We ran HSE06 on ordered Mg$_{0.8}$Cd$_{0.2}$Te (P3m1) (remark: doubtful: it includes the strain energy of another functional's geometry) and found that its energy of formation is -0.94 eV per atom.
We ran r2SCAN+D3(BJ) on C$_{2}$H$_{8}$ClNOGe (P$\bar{1}$) (P = 3 GPa) and found that its hole mass (harmonic mean over directions) is 2.220 m_e.
When Ga$_{6}$S$_{2}$OSe$_{6}$ (Imm2) is calculated with HLE16, the calculated band gap is 2.22 eV.
We ran PBEsol on ScGaF6 (R-3) (remark: doubtful: two programs disagree under PBEsol) and found that its hole mass (harmonic mean over directions) is 5.263 m_e.
We ran PBEsol on MgCd4O5 (I4/m) (+2% uniaxial strain along [100], other dimensions held) and found that its density of states within about 0.2 eV of the Fermi level is 0.132 states/eV per atom and its uniaxial stress, positive in tension is 3.862 GPa.
When SrCuSeF (P4/nmm) is calculated with r2SCAN, the mean electron mass is 0.28 electron masses.
We ran PBEsol on Cs4AuH3 (Fmmm) (Fmm2 order) and found that its energy of formation is -0.16 eV per atom.
We ran PBEsol on Rh$_{2}$NiCuAl$_{6}$ (Amm2) and found that its volume is 13.4 Å³ per atom.
We ran HSE06 on anti-Ruddlesden–Popper Ca4As2O (I4/mmm) (-0.75% biaxial strain in the (100) plane) and found that its calculated smallest direct gap is 2.204 eV, its energy relative to the unstrained cell is 1.289 meV/atom and its mean in-plane stress, positive in tension is -1.127 GPa.
We ran PBEsol on LaSc$_{6}$InN$_{8}$ (C2/m) and found that its volume is 12.3 Å³ per atom.
When FeCo$_{5}$Ga$_{2}$ (I4/mmm) (uniaxial strain ∥ [100]: +2%, transverse dimensions constant) is calculated with PBEsol+DMFT, the calculated band gap is 0.00 eV.
We ran PBEsol on ferruccite (NaBF4) (Cmcm) (-1.2% uniaxial strain along [001]) and found that its calculated smallest direct gap is 8.258 eV.
When L12 FePt$_{3}$ (Pm$\bar{3}$m) ((001) biaxial strain, ε = -0.8%) is calculated with PBEsol (remark: not the ground state), the density of states within about 0.2 eV of the Fermi level is 1.200 states/eV per atom, the mean Fermi velocity is 3.051 10⁵ m/s, the spin polarisation near the Fermi level is -42.15 %, the largest spin moment on one atom is 3.184 μB, the magnetocrystalline anisotropy per volume (positive for an easy axis) is 1.428 MJ/m³ and the energy relative to the unstrained cell is 2.009 meV/atom. Experiment gives FePt3 (chemically disordered, Fm-3m) a magnetic anisotropy constant of 0.006 MJ/m³ (film, uniaxial Ku, disordered by ion irradiation). Experiment gives unstrained FePt3 (Cu3Au type, Pm-3m) an ordered moment of 3.3 μB (for Fe, 0 K, saturation moment).
When B$_{6}$As$_{5}$Sb (Cm) (ε$_{biax}$ = +2% in the (001) plane, all other strains zero) is calculated with GLLB-SC, the calculated smallest direct gap is 1.456 eV.
We ran r2SCAN on Hf$_{2}$TiBi (Cmcm) and found that its energy of formation is -0.11 eV per atom.
We ran GFN1-xTB (tight binding) on NbMoSe$_{4}$ (Pm) and found that its volume is 18.3 Å³ per atom.
When SnW$_{2}$Se$_{8}$ (P$\bar{3}$m1) is calculated with HSEsol, the calculated band gap is 0.00 eV.
We ran LDA on Pt$_{5}$Ni$_{4}$Cu (P4/mmm) and found that its net moment is 0.14 μB per atom.
When LiNbO3-type magnesium titanium trioxide is calculated with PBEsol, the volume is 10.2 Å³ per atom. Experimentally, MgTiO3 (R-3) has a volume of 10.26 Å³/atom (diffraction).
We ran r2SCAN+SOC on BaNiPb$_{2}$ (Cmcm) and found that its calculated band gap is 0.00 eV.
When Cs$_{2}$LiCrH$_{6}$ (P$\bar{3}$m1) (using the Rb$_{2}$LiCrH$_{6}$ cell parameters) is calculated with PBEsol, the net moment is 0.30 μB per atom.
When ordered Hg$_{0.5}$Cd$_{0.5}$Te (R3m) is calculated with PBEsol, the volume is 34.4 Å³ per atom.
When CoNi$_{6}$Sb (P4/mmm) (ε$_{biax}$ = +1% in the (110) plane, all other strains zero) is calculated with PET-OMat-S (machine-learned potential), the energy relative to the unstrained cell is 2.870 meV/atom and the mean in-plane stress, positive in tension is 3.763 GPa.
When LiCd$_{2}$GaSe$_{3}$S (Cm) (Cm-type order, 50% pairs of dissimilar atoms) is calculated with PET-OMat-S+D3(BJ) (machine-learned potential), the volume is 24.6 Å³ per atom.